Simulation summary

According to r2SCAN+rVV10, LiCu4Mg10In5Te20 (I-4, tetragonal) has a K_0 of 42 GPa. According to r2SCAN, TaNb2C3 (I4/mmm, tetragonal) has a K_0 of 321 GPa. According to r2SCAN, La3BiSe3 (P213, cubic) has a K_0 of 57 GPa. At the r2SCAN+rVV10 level, ordered Cs0.5Na0.5LuTe2 (R-3m, rhombohedral) shows a K_0 of 34 GPa. According to r2SCAN, tetragonal BaO2 (I4/mmm) has a K_0 of 77 GPa. In experiments on it, the bulk modulus is 105 GPa. According to r2SCAN, ordered Hf0.5Ti0.5O2 (Pca21, orthorhombic) has a K_0 of 156 GPa. Experimentally, Hf0.5Ti0.5O2 (columbite-type (alpha-PbO2), disordered cations, Pbcn) has a bulk modulus of 147 GPa (ceramic, 300 K, high-pressure x-ray diffraction). According to r2SCAN, K2Cu2HfTe4 (P42/mcm, tetragonal) has a K_0 of 25 GPa. At the r2SCAN level, BeMoN2 (R3m, rhombohedral) shows a K_0 of 291 GPa. At the r2SCAN+U level, CoHf(BO3)2 (R-3, rhombohedral) shows a K_0 of 166 GPa. At the r2SCAN+rVV10 level, chalcopyrite CuBS2 shows a K_0 of 127 GPa. According to r2SCAN, NaLi2Sb (Fm-3m) has a K_0 of 31 GPa. At the r2SCAN+U level, MgFeO2 (Pmmn) shows a K_0 of 173 GPa. At the r2SCAN level, LaFeOsSi2 (I-4m2, tetragonal) shows a K_0 of 126 GPa. According to r2SCAN+U, Ba2NiPtO6 (R-3m, rhombohedral) has a K_0 of 113 GPa. According to r2SCAN, TmTa2Pt15Sn2 (I4/mmm) has a K_0 of 232 GPa. According to r2SCAN, Ca5Si2N6 (C2/m, monoclinic) has a K_0 of 99 GPa. According to PBEsol, ScAs (P63/mmc, hexagonal) has a K_0 of 92 GPa. At the r2SCAN level, ScNi (Pnma) shows a K_0 of 101 GPa. At the r2SCAN level, Fe5Co3 (Im-3m) shows a K_0 of 207 GPa. At the r2SCAN level, Zr2TiGeO8 (I-42m, tetragonal) shows a K_0 of 235 GPa. At the r2SCAN level, CsCu5AuP2 (P4/mmm, tetragonal) shows a K_0 of 49 GPa. According to r2SCAN+rVV10, Pd2V5Mo2N6 (P3m1, trigonal) has a K_0 of 310 GPa. According to r2SCAN, InHf29N40 (C2/m, monoclinic) has a K_0 of 203 GPa. At the r2SCAN+rVV10 level, LiAgZnSnTe4 (I-4) shows a K_0 of 37 GPa.